Simulation summary

Compound	Symmetry	Method	Remark	ΔH_f [eV/atom]	experimental value
MoNiCuAl	P4mm	r2SCAN+rVV10	doubtful: it includes the strain energy of another functional's geometry	-0.17	-
iron zirconium germanide (Fe₂ZrGe₂)	No. 139	r²SCAN	doubtful: it includes the strain energy of another functional's geometry	-0.28	-
Ni₂SiO₄	No. 227	TPSS	doubtful: it includes the strain energy of another functional's geometry	-1.34	formation enthalpy = -2.058 eV/atom (powder, 298.15 K)
Nb₂Hf₂S₇Te	No. 6	r2SCAN+D3(BJ)	-	-1.32	-
MoCo₇ intermetallic	No. 47	PBEsol	-	0.08	-
SnGe₃Se₃Te	No. 38	PBEsol	-	-0.25	-
rubidium sodium tantalum selenide (Rb₂NaTa₃Se₉)	No. 164	MS2	doubtful: it includes the strain energy of another functional's geometry	-0.71	-
ordered Sb₄Se₀.₅S₂.₅	No. 12	rev-vdW-DF2	-	-0.22	-